DFT results

barytocalcite BaCaC2O6; DFT (PBEsol); cell volume per atom 13.1 Å3/atom [experiment: volume = 13.32 Å³/atom (diffraction)]
Ge7C (Amm2), +0.8% biaxial strain in the (001) plane; r2SCAN meta-GGA; cell volume per atom 20.2 Å3/atom
Sn2C9Si (P3m1); HSE06 hybrid DFT; cell volume per atom 9.8 Å3/atom
HfZnCuAl (No. 216); r2SCAN meta-GGA; cell volume per atom 15.3 Å3/atom